r²SCAN gives Lu substituting for Sn in rutile SnO2 in P42/mnm (1 in 8) a cell length a of 4.797 angstrom, a unit cell dimension c of 3.228 angstrom, a mean dopant-site bond length (CN = 6) of 2.168 angstrom and a change in cell volume per atom of 2.403 %.
r²SCAN gives the point defect Al_{Fe} (next to 5 Co and 3 Fe) in intermetallic Fe5Co3 in R-3m (1 in 20) a cell length a of 4.010 angstrom, a unit cell dimension c of 19.67 angstrom, a mean dopant-site bond length (CN = 8) of 2.492 angstrom and a change in cell volume per atom of 0.143 %.
PBEsol predicts that cubic strontium ferrate(IV) has a cell length a of 3.783 angstrom. In the lab, it shows a = 3.85 Å.
r²SCAN predicts that intermetallic Zr2IrGa3 in R-3m has a cell length a of 5.235 angstrom, a unit cell dimension c of 12.69 angstrom, a density ρ of 9.658 g cm⁻³, a mean NN distance of 2.734 angstrom and a mean interatomic distance between zirconium and its 16 nearest neighbouring atoms of 3.093 angstrom.
r²SCAN predicts that intermetallic Y2ScGa9 in P4/mmm has a cell length a of 4.198 angstrom and a unit cell dimension c of 12.56 angstrom.
r²SCAN predicts that intermetallic Ti3TaAl8 in Amm2 has a cell length a of 7.968 angstrom, a lattice constant b of 3.908 angstrom and a unit cell dimension c of 12.13 angstrom.
rev-vdW-DF2 gives the point defect Cl_{S} in Mo3WS2Se6 in P-6m2 (1 in 6) a cell length a of 3.270 angstrom, a unit cell dimension c of 25.73 angstrom, a mean dopant-site bond length (CN = 3) of 2.529 angstrom and a change in cell volume per atom of 0.007 %.
r²SCAN predicts that the point defect Ni_{Al} (10-fold site) in intermetallic Zr2Al3 in Fdd2 (1 in 18) has a cell length a of 9.566 angstrom, a lattice constant b of 13.91 angstrom, a unit cell dimension c of 5.546 angstrom, a mean dopant-site bond length (CN = 10) of 2.803 angstrom and a change in cell volume per atom of -0.902 %.